DFT results

PBE+D3(BJ) predicts that a 2D form of W<sub>2</sub>S<sub>3</sub>Se (space group Pm) (2 ML) has a theoretical band gap of 1.26 eV.
HSE06@PBE predicts that Sn<sub>3</sub>GeSi<sub>2</sub>N<sub>8</sub> (space group Pm) has a theoretical band gap of 2.49 eV.
HSE06@PBE predicts that KNaTaNbO<sub>6</sub> (space group Pmm2) has a theoretical band gap of 3.73 eV.
HSE06@PBE gives K<sub>2</sub>RbCl<sub>3</sub> (space group I4/mmm) a theoretical band gap of 6.44 eV.
HSEsol predicts that hexagonal Y<sub>2</sub>O<sub>3</sub> (space group P-3m1) has a theoretical band gap of 5.67 eV. In the lab, Y2O3 (Ia-3) shows a band gap of 5.6 eV (approximate value).
HSE06 hybrid DFT predicts that Sn2Ge2SSe3 (space group Pm) has a theoretical band gap of 1.21 eV.
HSE06@PBE gives Al<sub>2</sub>TaNbO<sub>8</sub> (space group Cm) a theoretical band gap of 5.02 eV.
r2SCAN meta-GGA predicts that a (11-20)-oriented surface of TaNb<sub>3</sub>C<sub>4</sub> (space group R-3m) (slab thickness = 4.7 Å) has a theoretical band gap of 0.00 eV.
HSEsol predicts that a sheet of ScSbSe2Te (space group R3m) (3 layers) has a theoretical band gap of 0.00 eV.
DFT (PBE) predicts that LiTaO<sub>3</sub> (space group C2/m) has a theoretical band gap of 4.26 eV. In the lab, LiTaO3 (R3c) shows a band gap of 4.7 eV.
rev-vdW-DF2 gives a 2D form of Sb<sub>2</sub>SeTe<sub>2</sub> (space group R3m) (1-layer-thick film) a theoretical band gap of 0.82 eV. Experimentally, bulk Sb2SeTe2 (alloy, R-3m) has a band gap of 0.42 eV (98 K, FTIR).
TPSS predicts that a (110)-oriented surface of GaSb (slab thickness = 8.8 Å) has a theoretical band gap of 0.56 eV. Experiment gives bulk GaSb (ZnS type, F-43m) a band gap of 0.7 eV (298 K).
DFT (PBEsol) gives a (100)-oriented surface of tetragonal GeO<sub>2</sub> (slab thickness = 6.6 Å) a theoretical band gap of 2.38 eV. In experiments on bulk GeO2 (rutile, P42/mnm), the band gap is 4.68 eV (10 K, optical absorption).
DFT (PBE) predicts that TaAs (space group P-6m2) has a theoretical band gap of 0.00 eV.
B3LYP predicts that In<sub>2</sub>PAs (space group Cm) has a theoretical band gap of 1.05 eV.
HSE06@PBE predicts that a 2D form of Sn<sub>2</sub>SeTe (space group P2<sub>1</sub>/m) (2 ML) has a theoretical band gap of 1.23 eV.